Simulation summary

TiSn2O6 [Pnn2] / HSE / calculated band gap 3.70 eV
Ge1 Sr3 Te1 [Pnma, No. 62] / HSE / calculated band gap 0.36 eV
Li2 Ni1 O3 [C2/c, No. 15] / r2SCAN+U / calculated band gap 0.52 eV
Li2MgZnP2 [I-42d] / r2SCAN+rVV10 / calculated band gap 1.65 eV
Al1 K1 Te2 [I4/mcm, No. 140] / r²SCAN / calculated band gap 2.15 eV
beryllium monoxide [R3m, No. 160] / HSE06+D3 / calculated band gap 9.44 eV; vs observed: BeO (wurtzite, P63mc): band gap = 10.5 eV (approximate value)
BaCu2Se2 [Pnma] / HSE06+D3 / calculated band gap 1.70 eV; vs observed: band gap = 1.8 eV (powder, 295 K, diffuse reflectance)
Li8 Nb7 O24 Ta1 [R3, No. 146] / HSE / calculated band gap 5.04 eV